Computed values

At the DFT (PBEsol) level, Ir$_{Fe}$ in marcasite-type iron diselenide (1-in-8 replacement) (remark: doubtful) shows a calculated widest gap near the Fermi level of 0.210 eV. Experiment gives undoped FeSe2 (orthorhombic, Pnnm) a band gap of 1.0 eV.
According to HSE06@PBE, N$_{O}$ (3-fold site) in Al2 As2 O7 Rb2 (Imm2) (14.3% N doping) (remark: doubtful) has a calculated widest gap near the Fermi level of 2.409 eV.
At the r2SCAN0 level, Al1 Cu1 S1 Se1 (Cm) (ε$_{biaxial}$ = -2.25%, strain plane (11$\bar{2}$0) in the ordered-cell basis) shows a calculated widest gap near the Fermi level of 1.844 eV and a calculated gap between filled and empty levels of 1.844 eV.
According to HSE06@PBE, B1 aluminum nitride has a calculated widest gap near the Fermi level of 5.981 eV and a calculated gap between filled and empty levels of 5.981 eV. Measurements on AlN (wurtzite, P63mc) find a band gap of 6.1 eV (0 K).
At the LAK level, a neutral B vacancy in calcite-type GaBO3 (R-3c) (40-atom cell) shows a calculated widest gap near the Fermi level of 3.185 eV and a calculated gap between filled and empty levels of 0.275 eV.
At the DFT (PBE) level, neutral v$_{Si}$ in 2H-silicon carbide (P6$_3$mc) (36-atom host supercell) shows a calculated widest gap near the Fermi level of 1.806 eV and a calculated gap between filled and empty levels of 0.000 eV. Experimentally, undoped SiC (2H, P63mc) has a band gap of 3.3 eV (298 K, indirect, approximate).
According to HSE06@PBE, Br1 Cl2 Li3 (C2/m) has a calculated widest gap near the Fermi level of 6.647 eV and a calculated gap between filled and empty levels of 6.647 eV.
According to HSE06@PBE, Nb1 O5 Ta1 (Pmm2) has a calculated widest gap near the Fermi level of 3.870 eV and a calculated gap between filled and empty levels of 3.870 eV.
According to DFT (PBE), C$_{N}$ (site 7 of 8) in Ge1 N8 Si5 (Pm) (12.5% C doping) has a calculated widest gap near the Fermi level of 2.452 eV and a calculated gap between filled and empty levels of 0.348 eV.
According to PBE0@PBE, neutral v$_{Al}$ in Al1 Ga2 N3 (Imm2) (30-atom host supercell) (remark: doubtful) has a calculated widest gap near the Fermi level of 1.562 eV. Experiment gives Al1 Ga2 N3 (alloy, P63mc) a band gap of 4.09 eV (film, photoluminescence peak).
According to DFT (PBEsol), neutral Cd$_{Zn}$ (next to 4 S) in Cd1 S2 Se1 Zn2 (Imm2) (30-atom host supercell) has a calculated widest gap near the Fermi level of 1.162 eV and a calculated gap between filled and empty levels of 1.162 eV.
According to DFT (PBE), Be3 Hg1 S4 (Cm) has a calculated widest gap near the Fermi level of 1.786 eV and a calculated gap between filled and empty levels of 1.786 eV.
According to TPSS, potassium sulphide (Fm$\bar{3}$m) has a calculated widest gap near the Fermi level of 2.765 eV and a calculated gap between filled and empty levels of 2.765 eV.
At the RPBE level, Ge1 N4 Si2 (P2$_1$/m) shows a calculated widest gap near the Fermi level of 3.840 eV and a calculated gap between filled and empty levels of 3.840 eV.
At the hybrid DFT (HSE06) level, Sc2InN3 (Immm) shows a calculated widest gap near the Fermi level of 2.256 eV and a calculated gap between filled and empty levels of 2.256 eV.
At the DFT (r2SCAN) level, S3 Se1 Sn2 (Imm2) shows a calculated widest gap near the Fermi level of 1.033 eV and a calculated gap between filled and empty levels of 1.033 eV.
At the DFT-LDA level, Mg1 O3 Zn2 (Cm) shows a calculated widest gap near the Fermi level of 1.426 eV and a calculated gap between filled and empty levels of 1.426 eV. In the lab, Mg1 O3 Zn2 (alloy, P63mc) shows a band gap of 3.99 eV (film, optical transmission).
According to PBE0@PBE, 6H-zinc sulphide (P6$_3$mc) has a calculated widest gap near the Fermi level of 3.945 eV and a calculated gap between filled and empty levels of 3.945 eV. In the lab, it shows a band gap of 3.84 eV (6H).
At the DFT-LDA level, N$_{O}$ in beryllium oxide (P4$_2$/mnm) (6.25% N doping) shows a calculated widest gap near the Fermi level of 5.951 eV and a calculated gap between filled and empty levels of 0.544 eV. As measured, undoped BeO (P63mc) has a band gap of 10.4 eV.
At the DFT (PBE) level, neutral v$_{N}$ (next to 1 Si) in zinc silicon nitride (P3m1) (36-atom host supercell) (remark: doubtful) shows a calculated widest gap near the Fermi level of 0.528 eV.
At the PBE+D3(BJ) level, Bi2 Sb4 Te9 (P$\bar{3}$m1) shows a calculated widest gap near the Fermi level of 0.258 eV.
At the HSE06@PBE level, Hf$_{Zr}$ (6-fold site) in Ba2 O16 Zr7 (R$\bar{3}$) (1-in-7 replacement) shows a calculated widest gap near the Fermi level of 5.730 eV and a calculated gap between filled and empty levels of 5.730 eV.
At the DFT (PBEsol) level, neutral v$_{Ta}$ (site 1 of 4) in Ag2 O21 Ta8 (C2/m) (31-atom host supercell) (remark: doubtful: the cell, or its vacuum, may be too small for this result) shows a calculated widest gap near the Fermi level of 2.128 eV.
At the PBE+D3(BJ) level, Hf$_{Sn}$ in 2H-tin disulfide (P$\bar{3}$m1) (1-in-9 doping, with -2.4% equibiaxial strain parallel to (0001)) shows a calculated widest gap near the Fermi level of 1.219 eV and a calculated gap between filled and empty levels of 1.219 eV. In the lab, undoped SnS2 (2H, P-3m1) shows a band gap of 2.2 eV (indirect).